{"formula": "tetragonal Sc2ZrZnC", "sg": "P4/mmm", "xc": "DFT-r2SCAN", "D(E) averaged from about 0.4 eV below to about 0.4 eV above EF [states/eV per atom]": 0.687, "highest Γ-point phonon frequency of the simulation cell [1/cm]": 570.7}
{"formula": "wurtzite boron nitride", "xc": "HSE06+BSE", "binding energy of the lowest zero-momentum exciton [eV]": 0.585, "lowest optically allowed excitonic transition energy [eV]": 9.343, "refractive index at 589 nm including excitonic effects": 2.202, "experiment": "BN (cubic (zincblende), F-43m): refractive index = 2.117 (at 589 nm, 300 K); BN (hBN, P63/mmc): exciton binding energy = 0.149 eV (single crystal, optical absorption and cathodoluminescence)"}
{"formula": "monoclinic ordered In1.5Ga0.5NSb", "sg": "C2/m", "xc": "r2SCAN+SOC", "mean atomic volume [Å^3/atom]": 20}
{"formula": "rhombohedral ordered BiAsS0.5Te2.5", "sg": "R3m", "xc": "DFT (LDA)", "remark": "doubtful: it includes the strain energy of another functional's geometry", "heat of formation [eV per atom]": -0.1}
{"formula": "orthorhombic LaCuO3", "sg": "Ama2", "xc": "SevenNet-l3i5 (machine-learned potential)", "GH [GPa]": 42.95, "Hill-averaged Young's modulus [GPa]": 114.2, "Poisson's ratio νH in the Hill approximation": 0.330, "isotropic aggregate VP [km/s]": 5.368, "transverse wave speed cT in a polycrystalline solid [km/s]": 2.704, "Debye temperature from elastic constants [K]": 373.1}
{"formula": "tetragonal ordered CuIn0.5Ga0.5Te2", "sg": "I-4", "case": "(110)-plane biaxial strain: +2.25%, cell clamped out of plane", "xc": "DFT-r2SCAN", "calculated minimum direct band gap [eV]": 0.351, "experiment": "CuIn0.5Ga0.5Te2 (alloy, I-42d): band gap = 1.27 eV (film, optical absorption)"}
{"formula": "rhombohedral Mg7Se2Te5", "sg": "R3m", "case": "+3.6% shear, axes [11-20] and [0001]", "xc": "DFT-r2SCAN", "strain-induced change in total energy [meV atom⁻¹]": 1.581, "tangential stress [GPa]": 0.447}
{"formula": "Ag2ZnSiS4", "sg": "I-42m", "xc": "optPBE-vdW", "mean atomic volume [Å^3/atom]": 22}
{"formula": "hexagonal Ir3Pd3Ge2Si", "sg": "P-6", "xc": "r2SCAN+SOC", "remark": "doubtful: it includes the strain energy of another functional's geometry", "heat of formation [eV per atom]": -0.3}
{"formula": "rhombohedral Pb4CdS3Se2", "sg": "R3m", "xc": "MACE-MPA-0 (machine-learned potential)", "GH [GPa]": 17.99, "Hill-averaged Young's modulus [GPa]": 48.02, "elastic stiffness constant C11 [GPa]": 68.21, "elastic stiffness constant C12 [GPa]": 39.95, "elastic stiffness constant C13 [GPa]": 37.83, "elastic stiffness constant C33 [GPa]": 68.22}
{"formula": "Cs2SrCaAs2", "sg": "P-4m2", "xc": "DFT-r2SCAN", "highest Γ-point phonon frequency of the simulation cell [1/cm]": 202.6}
{"formula": "monoclinic CaMgTl2I6", "sg": "Pm", "xc": "HISS", "calculated minimum direct band gap [eV]": 4.175}
{"formula": "orthorhombic RhCu2", "sg": "Immm", "xc": "MS1", "mean atomic volume [Å^3/atom]": 12}
{"formula": "tetragonal Sr4SnTe5", "sg": "I4/mmm", "xc": "GW (G0W0@HSE06)", "calculated band gap [eV]": 1.5}
{"formula": "Heusler Co2MnGa", "sg": "Fm-3m", "case": "+1% biaxial strain parallel to (111)", "xc": "PET-OMat-S (machine-learned potential)", "strain-induced change in total energy [meV atom⁻¹]": 2.985, "direction-averaged in-plane stress σip (positive for tension) [GPa]": 4.011}
{"formula": "AgSn2", "sg": "Fm-3m", "case": "+1.6% biaxial strain in the (111) plane", "xc": "DFT-r2SCAN", "wavenumber of the lowest-lying optical phonon at the Brillouin zone centre (negative if imaginary) [1/cm]": 79.52}
{"formula": "K2CdSnBr6", "sg": "R3", "xc": "DFT-r2SCAN", "heat of formation [eV per atom]": -1.5}
{"formula": "trigonal ScAl5N6", "sg": "P3m1", "case": "(0001)-plane biaxial strain: +3%, cell clamped out of plane", "xc": "LAK", "calculated band gap [eV]": 3.5}
{"formula": "orthorhombic HfPdGeSi", "sg": "Pmn2_1", "xc": "optPBE-vdW", "heat of formation [eV per atom]": -0.4}
{"formula": "cubic NiAu2Zn", "sg": "Fm-3m", "xc": "HISS", "calculated band gap [eV]": 0.0}
{"formula": "orthorhombic ordered Sr0.25Ca0.75Te0.25S0.75", "sg": "Amm2", "xc": "DFT-r2SCAN", "ε∞ (isotropic average)": 4.893, "n∞ (orientational average)": 2.212}
{"formula": "trigonal Ti3S2Te4", "sg": "P3m1", "case": "pressurized to 2 GPa", "xc": "r2SCAN+rVV10", "wavenumber of the lowest-lying optical phonon at the Brillouin zone centre (negative if imaginary) [1/cm]": 27.05}
{"formula": "famatinite In0.25Ga0.75As", "case": "pressurized to 6 GPa", "xc": "DFT-HSE06", "remark": "without LO-TO splitting", "maximum zone-center phonon frequency (no LO-TO splitting) [1/cm]": 298}
{"formula": "antifluorite magnesium methanide", "case": "+0.75% biaxial strain parallel to (110)", "xc": "DFT-PBEsol", "low-frequency dielectric constant": 17}